Calculated properties

Within r2SCAN, tetragonal LaIr₂B₂ in P4/nmm is found to have a magnetic moment per atom of 0.0 μB per atom.
Mg4Mn5(AsO4)6 in I-4 was studied in r2SCAN+U, where its site magnetic moment (max.) equals 4.30 Bohr magnetons, its magnetization equals 0.00 T and its magnetic energy difference ΔE = E_other − E_FM (lowest-energy other order) equals -3 meV per magnetic atom.
Within r2SCAN, tetragonal RbLiSe in P4/nmm is found to have a calculated bandgap energy of 3.0 eV.
triclinic (S₄Br₂)(BBr₃)₂ in P1 was studied in r2SCAN+D4, where its calculated bandgap energy equals 2.3 eV.
hematite (Fe₂O₃) was studied in r2SCANh, where its magnetic moment per atom equals 0.0 μB per atom. In the lab, it shows a saturation moment per atom of 0.002 μB (α (hematite), in a saturating field, along perpendicular to [111], weak ferromagnetic moment of canted antiferromagnet).
Within HSEsol, Rb2KAs7 in R3 is found to have a cell volume per atom of 37 Å³/atom.
Within r2SCAN+rVV10, tetragonal Cs₂Co₂S₂Cl in I4/mmm is found to have a cell volume per atom of 24 Å³/atom.
RbAu2Br6Cl in Cc (gap: HSE06, wavelength: 589, thickness: 500) was studied in r2SCAN+rVV10, where its calculated Kane energy parameter of the lowest vertical band-to-band transition equals 0.00 eV.
Within PBEsol, monoclinic BaLuScO₄ in C2/m is found to have a cell volume per atom of 14 Å³/atom.
Within r2SCAN+rVV10, orthorhombic La(OH)Se·2H₂O in Amm2 is found to have a cell volume per atom of 12 Å³/atom.
orthorhombic TiNiP in Pnma was studied in PBE, where its cell volume per atom equals 13 Å³/atom.
Within r2SCAN, monoclinic AsSeI in C2/m is found to have a magnetic moment per atom of 0.0 μB per atom.
Within r2SCAN, α-quartz-type GaAsO₄ is found to have a cell volume per atom of 14 Å³/atom. Experiment gives it a volume of 13.61 Å³/atom (173 K, diffraction).
Within r2SCAN, cubic Fe₆Ga₂C in Fm3̄m is found to have a calculated bandgap energy of 0.0 eV.
Within r2SCAN, orthorhombic Gd₂MnFeC₄ in Pmc2₁ (remark: the magnetic order is undecided) is found to have a site magnetic moment (max.) of 6.91 Bohr magnetons, a magnetization of 0.00 T, a modulus of the electron spin polarization P(E_F) of 0.0 % and a magnetic energy difference ΔE = E_other − E_FM (lowest-energy other order) of -35 meV per magnetic atom.
cubic MgCo₂ in Fd3̄m was studied in r2SCAN, where its magnetic moment per atom equals 1.1 μB per atom.
Within r2SCAN's bands with HSE06's correction to the gap (with spin-orbit coupling), cubic LiZrIrSn in F4̄3m (temperature: 300, doping: 20) is found to have a calculated band gap (+) or band overlap (−) with spin–orbit coupling of 2.14 eV.
LiIn in Fd-3m (compare: mixture) was studied in BEEF-vdW against the same mixture, where its BEEF-vdW energy relative to the mixture of competing phases equals 17 meV atom⁻¹.
monoclinic Li₅CuS₃ in Pm was studied in HSE06, where its calculated bandgap energy equals 2.8 eV.
Within r2SCAN, monoclinic Cu₃BS₃ in Cc is found to have a mass density of 4.59 g/cm³, an energy relative to competing phases of 103 meV atom⁻¹ and a cohesive energy (E_coh) of 4.06 eV/atom.
M-YTaO₄ was studied in DD-r2SCANH with spin-orbit coupling, where its DD-r2SCANH minimum direct gap minus fundamental gap equals 0.17 eV.
trigonal SmCrTeO₆ in P3̄1c was studied in r2SCAN+U (remark: 4f moments left out), where its magnetic moment per atom equals 0.0 μB per atom.
orthorhombic Tm₂Pt in Pnma was studied in PBE, where its mass density equals 12.26 g/cm³, its energy relative to competing phases equals -44 meV atom⁻¹ and its N(E_F) equals 0.87 per eV per atom.
orthorhombic Rb₂Co₂O₅ in Cccm was studied in r2SCAN, where its cell volume per atom equals 20 Å³/atom.